HSE06@PBE run on WSeS [Cm] finished: calculated smallest direct gap = 1.754 eV [lab value: WSeS (alloy, P63/mmc): optical gap 1.77 eV (1 layer, micro-photoluminescence peak)]
PBE+D3(BJ) run on Zn3Cd3MgSe7 [R3m] finished: calculated smallest direct gap = 0.811 eV
HSE run on Zn4ScNaN4 [P2/m] finished: calculated smallest direct gap = 2.088 eV
PBE0 run on Al2AsP [P-4m2] finished: calculated smallest direct gap = 2.881 eV
GGA-PBEsol run on gallium monoarsenide [R-3m], at the lattice parameters of GaP (remark: doubtful: the gap is so narrow that the bands may be crossed or inverted) finished: calculated smallest direct gap = 0.966 eV [lab value: unstrained GaAs (zincblende, F-43m): band gap 1.4 eV]
PBE0@PBE run on B3N2Sb [P31m] finished: calculated smallest direct gap = 3.127 eV
GGA-PBEsol run on hafnium titanate [P2_1/c], -2% [100] uniaxial strain finished: calculated smallest direct gap = 2.227 eV
GGA-PBE run on GeTe, sheet, -1.5% biaxial strain in its plane finished: calculated smallest direct gap = 0.578 eV
LAK run on Ba3SnO4, sheet finished: calculated smallest direct gap = 0.720 eV
HSE06@PBE run on SnGe2O6 [C222] finished: calculated smallest direct gap = 4.138 eV
GGA-PBEsol run on GaSc3YN5 [R3m], at the lattice parameters of YSc3InN5 finished: calculated smallest direct gap = 1.203 eV
GW (G0W0@PBEsol) run on AlBN2 [P3m1], -3% biaxial strain in the (0001) plane finished: calculated smallest direct gap = 6.619 eV
GLLB-SC run on CuAu-ordered GaAlAs2 finished: calculated smallest direct gap = 1.813 eV
GGA-PBEsol run on GaSc3O6 [R3], +2% biaxial strain in the (0001) plane, other dimensions held finished: calculated smallest direct gap = 4.221 eV
r²SCAN0 run on PtZrSe4 [P2/m] finished: calculated smallest direct gap = 1.766 eV
GGA-PBE run on rock-salt rubidium bromide [Fm-3m] finished: calculated smallest direct gap = 4.194 eV [lab value: band gap 7.7 eV (single crystal)]